Simulation summary

SevenNet-l3i5 (machine-learned potential) gives hafnium nitride [No. 194] a mean atomic volume of 11.7 Å³ per atom. As measured, HfN (Fm-3m) has a volume of 11.53 Å³/atom (diffraction).
GGA-PBE gives MoGe [No. 198] a mean atomic volume of 15.6 Å³ per atom.
LDA gives Al3GaO6 [Cm] a mean atomic volume of 9.6 Å³ per atom.
PET-MAD-S 1.6 (machine-learned potential) predicts that ordered Si<sub>0.375</sub>Ge<sub>0.625</sub> [No. 215] has a mean atomic volume of 21.8 Å³ per atom.
GGA-PBE gives ordered PtGe<sub>0.5</sub>Si<sub>0.5</sub> [No. 31] a mean atomic volume of 16.1 Å³ per atom.
GGA-PBEsol predicts that SrZnOS [Cmcm] has a mean atomic volume of 17.1 Å³ per atom.
GGA-PBEsol gives ordered ZrSi<sub>0.5</sub>Ge<sub>0.5</sub> [No. 31] a mean atomic volume of 17.8 Å³ per atom.
MACE-MPA-0 (machine-learned potential) predicts that TiNb2CN2 [P-3m1] has a mean atomic volume of 10.6 Å³ per atom.
r²SCAN predicts that Pb<sub>2</sub>AlTaO<sub>6</sub> [No. 225] has a mean atomic volume of 12.1 Å³ per atom.
EAM (force field) gives Mg3Au [P63/mmc] a mean atomic volume of 22.7 Å³ per atom. When it is measured, the volume is 19.72 Å³/atom (diffraction).
r²SCAN gives wurtzite-kesterite Ag<sub>2</sub>ZnSiS<sub>4</sub> a mean atomic volume of 20.8 Å³ per atom.
AM05 gives MgSiO3 [C2/m] a mean atomic volume of 9.3 Å³ per atom. Measurements on MgSiO3 (Pbca) find a volume of 10.41 Å³/atom (diffraction).
MACE-MPA-0 (machine-learned potential) gives ordered Mg<sub>0.6</sub>Zn<sub>0.4</sub>O [No. 12] a mean atomic volume of 9.9 Å³ per atom.
revPBE+D3(BJ) predicts that Se2S [C2] has a mean atomic volume of 22.5 Å³ per atom.
PET-MAD-S 1.6 (machine-learned potential) predicts that ZrCuSiAs [No. 129] has a mean atomic volume of 16.2 Å³ per atom.
GGA-PBE gives NiAs-type MnSb [P63/mmc] a mean atomic volume of 20.3 Å³ per atom. As measured, it has a volume of 21.42 Å³/atom (diffraction).
GGA-PBEsol gives NaTl-type LiZn a mean atomic volume of 14.0 Å³ per atom. In experiments on LiZn (Fd-3m), the volume is 15.14 Å³/atom (diffraction).
GGA-PBEsol predicts that FeB-type hafnium monosilicide [No. 62] has a mean atomic volume of 16.8 Å³ per atom. As measured, it has a volume of 16.97 Å³/atom (diffraction).
LDA gives RhCo [No. 59] a mean atomic volume of 11.8 Å³ per atom.
r²SCAN predicts that Li<sub>6</sub>AsPO<sub>8</sub> [No. 6] has a mean atomic volume of 10.0 Å³ per atom.
AM05 predicts that scandium aluminate [No. 12] has a mean atomic volume of 11.2 Å³ per atom. In the lab, ScAlO3 (Pnma) shows a volume of 9.30 Å³/atom (283 K, diffraction).
r²SCAN gives CuAu-I Al<sub>0.5</sub>Ga<sub>0.5</sub>As a mean atomic volume of 22.8 Å³ per atom.
GGA-PBEsol gives Cu<sub>3</sub>Sn [No. 194] a mean atomic volume of 13.9 Å³ per atom. As measured, Cu3Sn (Cmcm) has a volume of 14.27 Å³/atom (293 K, diffraction).
GGA-PBEsol predicts that alpha-quartz silica [No. 154] has a mean atomic volume of 12.9 Å³ per atom. Measurements on it find a volume of 12.58 Å³/atom (diffraction).